{"formula": "Fe2OF3", "sg": "Amm2", "xc": "r2SCAN", "maximum local spin moment [μB]": 4.074}
{"formula": "hexagonal molybdenum iron boride (MoFeB)", "sg": "P-62m", "case": "same cell size and shape as NbFeB", "xc": "MS2", "remark": "doubtful", "maximum local spin moment [μB]": 1.069}
{"formula": "triclinic H12CuSnN2O6", "sg": "P-1", "case": "biaxial ε∥ = -1.5%, (100) plane", "xc": "rev-vdW-DF2", "maximum local spin moment [μB]": 0.579, "strain-induced change in total energy [meV per atom]": 1.406, "average in-plane stress (tensile positive) [GPa]": -1.495}
{"formula": "CoGeO3", "sg": "C2/c", "case": "spins ferromagnetic", "xc": "LDA", "maximum local spin moment [μB]": 2.580, "experiment": "CoGeO3 (C2/c): ordered moment = 4.39 μB (single crystal, for Co, 3 K, single-crystal neutron diffraction)"}
{"formula": "MnBi2Te4", "sg": "R-3m", "case": "+4.5% uniaxial strain along [11-20]", "xc": "LDA", "remark": "not the ground state", "maximum local spin moment [μB]": 4.610, "experiment": "unstrained MnBi2Te4 (R-3m): ordered moment = 4.04 μB (for Mn, 10 K, neutron powder diffraction)"}
{"formula": "monoclinic calcium manganese bismuth oxide (Ca3Mn4BiO12)", "sg": "Pm", "xc": "r2SCAN", "maximum local spin moment [μB]": 3.190}
{"formula": "hexagonal rubidium magnesium nickel fluoride (Rb3MgNi2F9)", "sg": "P63/mmc", "xc": "PBE+U", "maximum local spin moment [μB]": 1.840}
{"formula": "tetragonal Ti4Rh5Ni intermetallic", "sg": "P4/mmm", "xc": "PBEsol", "remark": "doubtful", "maximum local spin moment [μB]": 0.174}
{"formula": "orthorhombic strontium nickel molybdenum oxide (Sr4NiMoO8)", "sg": "Cmmm", "xc": "PBE+U", "maximum local spin moment [μB]": 1.780}
{"formula": "monoclinic VCl2Br2", "sg": "Cm", "case": "at p = 3 GPa", "xc": "PBE+D3(BJ)", "maximum local spin moment [μB]": 1.114}
{"formula": "rhombohedral Mn2SeTe", "sg": "R-3m", "xc": "PBE", "maximum local spin moment [μB]": 4.132}
{"formula": "monoclinic manganese silicon nitride", "sg": "Cm", "xc": "r2SCAN", "maximum local spin moment [μB]": 3.289}